TlCaBr3 (Cmcm, No. 63); HSEsol; calculated minimum direct band gap 4.59 eV; D_calc 5.07 g cm⁻³; energy above the convex hull of competing phases -7 meV per atom
Mn3Fe3Al2C (R3m, No. 160); r²SCAN; largest local moment 2.62 μ_B; volume magnetization μ0M 1.65 T; spin polarization ratio at the Fermi energy (absolute value) 50 %; energy of the lowest non-ferromagnetic order relative to the ferromagnetic state 60 meV per magnetic atom
K2NaOsO6 (Fmm2); r²SCAN; calculated minimum direct band gap 1.41 eV
Fe2Co4AlSi (P4/mmm, No. 123); GGA-PBE; volume per atom 11.4 Å^3/atom
LiSnTe2 (R-3m, No. 166); r²SCAN; E_form -0.56 eV/atom
Ca2SnO4 (Pbam, No. 55); GGA-PBE; volume per atom 13.4 Å^3/atom [measured: volume 13.02 Å³/atom (diffraction)]
TlPO4 (Cmcm, No. 63); r²SCAN; ΔE for O2 release 1.30 eV per molecule; relative mass loss Δm/m0 for the first O2 release step 5.3 %
CaPt3S4 (Pm-3n, No. 223); HSE; calculated electronic band gap 0.37 eV
NaBO2 (P21/c, No. 14); r²SCAN; net magnetization 0.00 μ_B/atom
YbYH3 (Fd-3m, No. 227); r²SCAN; volume per atom 14.1 Å^3/atom
La2GdAu3In3 (Amm2); r²SCAN; volume per atom 24.8 Å^3/atom
YFeNi4 (Cmmm, No. 65); GGA-PBEsol; D_calc 7.91 g cm⁻³; N(EF) 0.64 per eV per atom
V2F9 (P1, No. 1); r²SCANh; largest local moment 0.68 μ_B; volume magnetization μ0M 0.08 T; energy of the lowest non-ferromagnetic order relative to the ferromagnetic state 0.0 meV per magnetic atom
Cs2KTlCl6 (Fm-3m); HSEsol; net magnetization 0.00 μ_B/atom
TbPtIn (P-62m, No. 189); GGA-PBE; modulus of elasticity in shear 31.7 GPa; Young's modulus 86 GPa
Ce2Mn2Cu6Zn9 (R-3m, No. 166); GGA-PBE; D_calc 7.71 g cm⁻³; energy above the convex hull of competing phases 51 meV per atom; atomisation energy per atom 2.65 eV/atom; N(EF) 0.97 per eV per atom